Simulation summary

| Formula | Space group | System | Theory | Remark | Result | measured |
|---|---|---|---|---|---|---|
| Rh4Co5 | I4/mmm | (110) surface, 10.8 Å film | DFT-HSE06 | - | density of states within about 0.2 eV of the Fermi energy 0.431 states/eV per atom; spin polarisation in the vicinity of the Fermi level -51.39 %; max. atomic spin moment ms 2.273 μB | - |
| AgPS | Pnma | (100) surface, 5.9 Å film | DFT-HSE06 | - | mean nearest-neighbour distance 2.184 Å; slab thickness d between the centres of the outermost atoms 3.942 Å; minimum nearest-neighbour distance 2.063 Å | - |
| Ta1 V5 W4 | P4/mmm | (101) surface, 9.0-Å-thick slab | DFT-PBEsol | - | density of states within about 0.2 eV of the Fermi energy 1.051 states/eV per atom | - |
| PdNi3B2 | Fmm2 | - | PET-OMat-S (machine-learned potential) | - | lowest zone-center optical phonon frequency (negative if imaginary) -83.97 cm^-1 | - |
| Cs1 H6 K1 Si1 | F-43m | (110) surface, 11.4-Å-thick slab | DFT-PBEsol | - | theoretical direct band gap 2.143 eV | - |
| Au1 Cu2 La1 | R3m | (11-20) surface, 8.6-Å-thick slab | r2SCAN+rVV10 | doubtful: it includes the strain energy of another functional's geometry | surface energy per unit area 1.3 J m⁻² | - |
| Mo1 Ta2 W2 | R-3m | Hf-for-W substitution, 1-in-14 replacement | DFT-PBEsol | - | density of states within about 0.4 eV of the Fermi energy 0.632 states/eV per atom | - |
| Ag1 Ce1 Ge1 | P6₃mc | - | DFT-PBEsol | - | lattice parameter a 4.497 Å; unit-cell edge length c 7.387 Å; density 8.231 g/cm³; mean nearest-neighbour distance 2.773 Å; minimum nearest-neighbour distance 2.615 Å | a = 4.544, c = 7.711 Å (diffraction) |
| Cu1 Pt1 Zr4 | I422 | (100) surface, 10.0-Å-thick slab | DFT-r2SCAN | - | mean nearest-neighbour distance 2.729 Å; slab thickness d between the centres of the outermost atoms 8.268 Å; minimum nearest-neighbour distance 2.640 Å | - |
| SrAg6Sn2 | P4/mmm | neutral Sn vacancy, 36-atom cell, from the pure elements | BEEF-vdW | doubtful: it includes the strain energy of another functional's geometry | formation energy E_f 0.6 eV | - |
| Al1 As1 In4 P4 | I-4m2 | - | optPBE-vdW | - | me* 0.07 m₀ | - |
| LuB12 | Fm-3m | (001) surface, 7.4 Å film | PET-OMat-S (machine-learned potential) | - | surface energy per unit area 3.4 J m⁻² | - |
| Cu1 S4 Ta2 | P3m1 | N-for-S substitution (site 4 of 4), 1-in-16 replacement | PET-MAD-S 1.6 (machine-learned potential) | doubtful: it includes the strain energy of another functional's geometry | energy of substitution 1.3 eV | - |
| Y2NiZn | P4/mmm | (110) surface, 9.7 Å film | DFT-HSE06 | - | WF 3.2 eV | - |
| Ca12 O4 Si1 Sn3 | P4/mmm | - | DFT-PBEsol | - | theoretical bandgap energy 0.0 eV | - |
| Ga1 Pd1 Ru1 Zr1 | I-4m2 | - | DFT-PBEsol | without LO-TO splitting | maximum zone-center phonon frequency (no LO-TO splitting) 222 cm^-1 | - |
| Co3 Mn1 | P-6m2 | (11-20) surface, 4.9-Å-thick slab | DFT-HSE06 | doubtful: it includes the strain energy of another functional's geometry | surface energy per unit area 0.5 J m⁻² | - |
| Al1 Ga1 In3 P5 | C222₁ | - | DFT-HSE06 | - | atomic volume 23 Å3/atom | - |
| LaNi2In | P63/mmc | Y substituting for La, 1 in 8 | DFT-PBEsol | - | energy of substitution -0.1 eV | - |
| Al3 Ni1 Pt1 Ru1 | P4mm | neutral Pt monovacancy, 24-atom simulation cell, with respect to the elemental phases | DFT-HSE06 | doubtful: it includes the strain energy of another functional's geometry | formation energy E_f 2.4 eV | - |
| Ca2 O3 Zn1 | Immm | (010) surface, 14.0-Å-thick slab | DFT-HSE06 | - | mean nearest-neighbour distance 2.206 Å; slab thickness d between the centres of the outermost atoms 11.91 Å; minimum nearest-neighbour distance 2.084 Å | - |
| Pt2 Rh1 Ru3 | P3m1 | (11-20) surface, 6.8-Å-thick slab | HSE03 | - | WF 4.8 eV | - |
| Al3 Ni2 | I4/mmm | - | OFR2 | - | atomic volume 12 Å3/atom | - |
| I6 Mn1 Rb2 | Fm-3m | (111) surface, 12.8-Å-thick slab | PBEsol+SOC | doubtful: it includes the strain energy of another functional's geometry | surface energy per unit area 0.1 J m⁻² | - |